Computed values

Measurements on ZnTe (F-43m) find a surface energy of 0.56 J/m² ((110) face, fracture energy, fracture experiments). At the PBE+D3(BJ) level, a (10-10)-oriented wurtzite ZnTe surface (space group P6_3mc, #186) (14.8 Å thick film) (remark: doubtful: it includes the strain energy of another functional's geometry) shows an E_surf of 0.47 J m-2. At the LDA level, In4AsP2N (space group P-42m, #111) shows an enthalpy of formation of -0.10 eV per atom. According to AM05, a (11-20)-oriented Cs2O surface (space group R-3m, #166) (4.3 Å thick film) has an E_vac − E_VBM of 1.48 eV. Experimentally, MnBi2Te4 (R-3m) has an ordered moment of 4.04 μB (for Mn, 10 K, neutron powder diffraction). At the optB88-vdW level, MnBi2Te4 (space group R-3m, #166) shows a highest spin magnetic moment among all atomic sites of 4.427 Bohr magnetons. At the PBEsol level, a 2D sheet of Sb4Se5S (remark: doubtful: the cell and its end members may not have kept one structure) shows a mixing energy relative to isostructural Sb2S3 and Sb2Se3 sheets of -3.158 meV atom⁻¹. According to PBE, Ba2PbZr2TiO9 (space group P3m1, #156) (remark: doubtful) has an average distance from Pb to its 3 nearest neighbors of 2.603 Å. At the PBEsol level, Ta9Co2S6 (space group P-62m, #189) shows an electronic density of states near the Fermi level (within about 0.4 eV) of 0.514 states/eV per atom. At the PBEsol level, Be4Zn6SeS3Te6 (space group Pm, #6) (remark: doubtful: it includes the strain energy of another functional's geometry) shows an energy relative to the composition-weighted average of Be2Zn3Se2Te3 and Be2Zn3S2Te3 in their Cm forms of -3.330 meV atom⁻¹. According to PBEsol, CuAl3 (space group C2/m, #12) has a mean atomic volume of 14.7 Å3/atom. At the PBE level, Sn substituting for Sb in AgCdSb (space group F-43m) (1 in 8) shows an electronic density of states near the Fermi level (within about 0.4 eV) of 0.346 states/eV per atom. At the mBJ level, a neutral O vacancy (next to 2 Ge and 1 Si) in GeSiO4 (space group Cmmm) (24-atom cell) shows a calculated largest gap near E_F of 3.390 eV and a calculated energy gap between occupied and unoccupied states of 3.390 eV. At the PBE+D3 level, a (110)-oriented Li2AuSn surface (space group F-43m, #216) (4.6 Å thick film) shows a calculated electronic band gap of 0.00 eV.